Calculated properties

We ran Stillinger-Weber (force field) on Cd2Zn5S7 [R3m] and found that its elastic modulus C44 is 26.84 GPa, its ν_VRH is 0.323, its longitudinal wave speed cL in a polycrystal is 5.364 km/s, its S-wave velocity of the polycrystalline material is 2.745 km/s and its θD from the mean sound velocity is 331.1 K.
We ran HSE06 on Li3ScAs2 [P-3m1] (remark: doubtful) and found that its computed electronic band gap is 0.3 eV.
We ran r2SCAN on LiAgZn2 [Fm-3m, No. 225] and found that its DOS within ~0.2 eV of EF is 0.246 states/eV per atom, its mean Fermi speed is 13.10 10⁵ m/s, its Drude ħω_p (rms average over x, y and z) is 8.758 eV and its bulk resistivity × MFP, directional mean is 8.599 10⁻¹⁶ Ω m².
We ran PBEsol on GaAl2As2Sb [I-4m2, No. 119] (remark: doubtful) and found that its mean clamped-ion dielectric constant is 12.48 and its static refractive index n(0) averaged over directions is 3.533.
We ran AM05 on Al4SbN3 [P2_1, No. 4] and found that its computed minimum direct band gap is 1.742 eV.
We ran HSE06+D3(BJ) on Hf3Sn2S5Se5 [P3m1, No. 156] and found that its average volume per atom is 23 Å^3/atom.
We ran DSH on Ga4AsP3 [P-43m] and found that its computed electronic band gap is 2.0 eV. Experiment gives GaP0.75As0.25 (alloy, F-43m) a band gap of 2.12 eV (300 K, indirect, single-crystal epitaxial film, optical measurement).
When PtPdCoNi [Imma, No. 74] is calculated with PBEsol, the magnetization M is 0.8 Bohr magnetons per atom.
We ran optB88-vdW on TaSnSSe3 [P3m1, No. 156] and found that its DOS within ~0.2 eV of EF is 0.607 states/eV per atom.
When 2H-MoTe2 [P6_3/mmc, No. 194] ((0001)-plane biaxial strain: -2%) is calculated with rev-vdW-DF2, the total energy per atom referenced to zero strain is 10.20 meV atom⁻¹ and the mean in-plane stress (negative in compression) is -3.247 GPa.
We ran r2SCAN on WNi2 [P6/mmm] and found that its average volume per atom is 12 Å^3/atom.
When L10 FePt is calculated with HSE06 (remark: without LO-TO splitting), the top zone-centre optical mode is 239 1/cm.
When MgAl2Te4 [P-42m, No. 111] (fixed MgGa2Te4 cell) is calculated with DD-r²SCANH, the computed minimum direct band gap is 2.799 eV.
We ran r2SCAN on wurtzite CdS [P6_3mc, No. 186] (uniaxial strain ∥ [1-100]: -0.75%) and found that its total energy per atom referenced to zero strain is 0.214 meV atom⁻¹ and its uniaxial stress (+ tensile, − compressive) is -0.354 GPa.
When TiPd2 [Immm] is calculated with r2SCAN, the DOS within ~0.2 eV of EF is 0.501 states/eV per atom and the mean Fermi speed is 4.110 10⁵ m/s.
We ran HSE06 on 27R-SiC ((0001)-plane biaxial strain: +1.6%) and found that its computed minimum direct band gap is 4.158 eV. Experiment gives unstrained SiC (cubic, F-43m) a smallest direct gap of 6.0 eV (300 K).
When Mn2AlB2 MAB phase (+3% biaxial (001) strain at constant perpendicular cell length) is calculated with HSEsol (remark: doubtful: the cell isn't fully relaxed), the DOS within ~0.2 eV of EF is 0.196 states/eV per atom, the spin polarization near the Fermi level is -28.92 %, the highest spin moment of any atom is 2.758 Bohr magnetons, the total energy per atom referenced to zero strain is -99.43 meV atom⁻¹ and the mean in-plane stress (negative in compression) is -10.13 GPa. As measured, unstrained Mn2AlB2 (Cmmm) has an ordered moment of 0.71 μB (for Mn, at 1.6 K, by neutron diffraction).
We ran LAK on MgYPt2 [Fm-3m, No. 225] and found that its DOS within ~0.2 eV of EF is 0.453 states/eV per atom and its mean Fermi speed is 8.152 10⁵ m/s.
When NaScTi2O6 [R3, No. 146] is calculated with SG4 (remark: doubtful), the harmonic average of the effective mass of holes over crystal directions is 2.542 m₀.
When MnTe [Cmc2_1, No. 36] ((100)-plane biaxial strain: -2.4%) is calculated with DD-RSH-CAM, the magnetization M is 0.0 Bohr magnetons per atom.
When Al2Cu [Pmmm, No. 47] is calculated with PBEsol, the average volume per atom is 14 Å^3/atom. In experiments on Al2Cu (I4/mcm), the volume is 14.96 Å³/atom (diffraction).
When Sc2Y [I4/mmm] is calculated with optB88-vdW, the ΔHf is 0.1 eV atom⁻¹.
We ran HSE06+BSE on Sr2MgTeO6 [C2/m, No. 12] and found that its electron–hole binding energy of the lowest direct excitonic state is 0.751 eV and its n_BSE(589 nm) is 1.936.
When D019 WCo3 (+3% biaxial (10-10) strain at constant perpendicular cell length) is calculated with CHGNet 0.3.0 (machine-learned potential), the lowest optical-branch frequency at the BZ center (negative for an imaginary mode) is 59.87 1/cm.
We ran PBEsol on NbO [P4/nmm, No. 129] and found that its average volume per atom is 11 Å^3/atom. As measured, NbO (Pm-3m) has a volume of 12.44 Å³/atom (diffraction).
We ran r²SCAN+rVV10 on NiZrO3 [R-3, No. 148] (+1.5% biaxial (10-10) strain at constant perpendicular cell length) and found that its highest spin moment of any atom is 1.693 Bohr magnetons, its total energy per atom referenced to zero strain is 5.876 meV atom⁻¹ and its mean in-plane stress (negative in compression) is 5.398 GPa.
When NbTi5C6 [P-3m1, No. 164] is calculated with HISS (remark: without LO-TO splitting), the top zone-centre optical mode is 785 1/cm.
We ran PET-OMat-S (machine-learned potential) on ZnHfN2 [I41/amd] and found that its lowest optical-branch frequency at the BZ center (negative for an imaginary mode) is -80.52 1/cm.
We ran r2SCAN on Nb4InGaC2 [P-6m2] and found that its computed electronic band gap is 0.0 eV.
When BiSI [C2/m, No. 12] is calculated with LDA (remark: doubtful: it includes the strain energy of another functional's geometry), the ΔHf is -0.6 eV atom⁻¹. In the lab, BiSI (Pnma) shows a formation enthalpy of -116.3 kJ/mol, or -0.4018 eV/atom (powder, 298 K, decomposition pressure measurements).
When MgCa3O4 [P-43m, No. 215] (fixed MgCd3O4 cell) is calculated with HSE06+BSE, the n_BSE(589 nm) is 1.926.
When AgSc3As2Se2 [P-4m2, No. 115] is calculated with rMS-RPBEl, the average volume per atom is 29 Å^3/atom.